Calculated properties

[DFT-r2SCAN] Ni₄SiP in Pmc2₁: ΔHf = -0.5 eV atom⁻¹
[DFT-r2SCAN] LiBeN in P4/nmm: magnetic moment per atom = 0.0 Bohr magnetons per atom
[r2SCAN+rVV10] Ca₄Bi₂Se in Pbam: magnetic moment per atom = 0.0 Bohr magnetons per atom
[DFT-r2SCAN] YPd2P2 in I4/mmm: D_calc = 7.34 g cm⁻³, formation energy ΔEcp relative to the most competing phases = 46 meV atom⁻¹, cohesion energy = 4.84 eV atom⁻¹, electronic DOS g(EF) = 0.24 per eV per atom
[optB86b-vdW] ZrSe4I in Cmc21: ΔHf = -0.6 eV atom⁻¹
[RPBE] Ni₂IrZn₂(112) in C2/m: energy of carbon adsorption with the revised Perdew–Burke–Ernzerhof (RPBE) functional = 2.12 eV
[DFT-PBE] MgCu2-type BaPt₂(111), same orientation, cut at a different position: surface energy σ = 0.8 J m-2
[r2SCAN+rVV10] BeInF₅ in P-1: average electron effective mass = 0.69 mₑ
[DFT-r2SCAN] YSCl in R-3m: D_calc = 3.62 g cm⁻³, formation energy ΔEcp relative to the most competing phases = 112 meV atom⁻¹, cohesion energy = 5.20 eV atom⁻¹
[VASP (PBE)] Cu deposited on Pd(100) at 380 K and 0.5 ML/s: step-down barrier E_down = 0.515 eV, log10 of the island density in cm⁻² = 12.97, exposed seed fraction at a nominal coverage of 1 ML = 1.13 %, fraction of atoms exchanged into the seed layer = 0.1 %
[DFT-r2SCAN] Mg₃Pd₂Au₂(110) in I4/mmm: surface energy σ = 1.0 J m-2
[DFT-r2SCAN] HfNF in Pbcm, (100) surface: surface energy σ = 0.8 J m-2
[an estimate of Eu²⁺'s light (r2SCAN+U ΔSCF and a learned potential's force constants)] CaCN₂ in Pnma: estimated Eu²⁺ Stokes shift = 0.23 eV, estimated Eu(II) PL linewidth at T = 300 K = 208 meV
[r2SCAN+rVV10] PbI₂ in Fm-3m: ΔHf = -0.6 eV atom⁻¹; vs experimental value: PbI2 (P-3m1): formation enthalpy -175.48 kJ/mol (298 K)
[DFT-r2SCAN] PuRh in Cmcm: magnetic moment per atom = 0.0 Bohr magnetons per atom
[DFT-r2SCAN] BaYPd₂(001) in Pmmn: surface energy σ = 0.2 J m-2
[DFT-r2SCAN] HfSiAs in P4/nmm: D_calc = 8.82 g cm⁻³, cohesion energy = 5.38 eV atom⁻¹, electronic DOS g(EF) = 0.301 per eV per atom
[r2SCAN+rVV10] NbReO₆ in P2₁: D_calc = 6.03 g cm⁻³, formation energy ΔEcp relative to the most competing phases = -1 meV atom⁻¹, cohesion energy = 6.19 eV atom⁻¹
[DD-r2SCANH] Be2SiO4 in I-42d: calculated Eg = 10.2 eV; vs experimental value: Be2SiO4 (R-3): band gap 8.5 eV (single crystal, 300 K, estimate from VUV reflection and luminescence excitation spectra)
[our DFT code (r2SCAN)] NV⁻ in 3C-SiC (cap: Sn) at strain ε = (−2, −2, +2)%: zero-phonon line energy = 1.384 eV, radiative lifetime = 29.7 ns, z component of the Stark dipole = 0.447 D
[DFT-r2SCAN] Si: the Si(001) surface with 1 Cl, 2 F and 1 H added, structure b639f7: ΔE vs. initial structure = -3.31 eV
[r2SCAN+rVV10] Cu3TeI in P213: D_calc = 6.32 g cm⁻³, formation energy ΔEcp relative to the most competing phases = 151 meV atom⁻¹, cohesion energy = 3.24 eV atom⁻¹
[vdW-DF3-opt2] HfP₂S₆ in Fdd2: atomic volume = 26 Å³ per atom
[DFT-r2SCAN] Cu2SnO3 in C2/m: atomic volume = 13 Å³ per atom